Calculated properties

Formula  Space group  measured  Method  Result
CuLiO  Cmme  CuLiO (I4/mmm): formation enthalpy = -391.9 kJ/mol (powder, 298 K, oxide melt drop solution calorimetry)  HSE  formation energy per atom -1.20 eV atom⁻¹
Sn4Zr5  P63/mcm  -  a learned potential, quasi-harmonic to first order, on a structure that the potential relaxed and DFT didn't  MLIP-predicted CLTE at room temperature, averaged over the three axes 9.8 10⁻⁶/K; average linear CTE (300–1000 K, MLIP) 10.1 10⁻⁶/K; MLIP-predicted mode-averaged Gruneisen parameter at room temperature 1.83; α_V K_T (300 K, ML potential) 3.33 MPa/K; a-axis CTE at room temperature (MLIP) 9.5 10⁻⁶/K; linear thermal expansion coefficient along the b axis at room temperature from a machine-learned potential 9.5 10⁻⁶/K
Au2YCl7  P1  -  r²SCAN+D4  formation energy per atom -1.28 eV atom⁻¹
ZnTiHf  I4mm  -  r²SCAN  formation energy per atom -0.18 eV atom⁻¹
LiNbO3-type OsLiO3  R3c  -  GGA-PBEsol  D_calc 8.44 g/cc; DOS at E_F 0.25 per eV per atom
P4N4Cl8  I-42m  -  r²SCAN+D4  magnetic moment per atom 0.00 μ_B/atom
GaZn  Pnma  -  r²SCAN  D_calc 6.75 g/cc; atomisation energy per atom 2.03 eV atom⁻¹; DOS at E_F 0.294 per eV per atom
Nb3Na2RbO9  P6mm  -  r²SCAN+rVV10  computed energy band gap 3.52 eV